double perovskite Ba2YBiO6: theory against experiment

Volume. Calculations give 15.92 Å³/atom with r²SCAN, 15.71 Å³/atom with PBEsol, 15.38 Å³/atom with LDA, 16.6 Å³/atom with SevenNet-0 (machine-learned potential), 15.78 Å³/atom with r2SCANh, 15.76 Å³/atom with HSE06, 16.6 Å³/atom with CHGNet 0.3.0 (machine-learned potential), 15.74 Å³/atom with AFQMC on the volume (with the RPA's size correction), 15.76 Å³/atom with r2SCAN+rVV10, 15.73 Å³/atom with PET-OMAD-S (machine-learned potential) and 16.33 Å³/atom with PBE. In the lab it is 15.73 Å³/atom (diffraction).

Lattice constant a. Calculations give 8.566 Å with PBEsol and 8.678 Å with PBE. Measurements give 8.568 Å (ordered perovskite).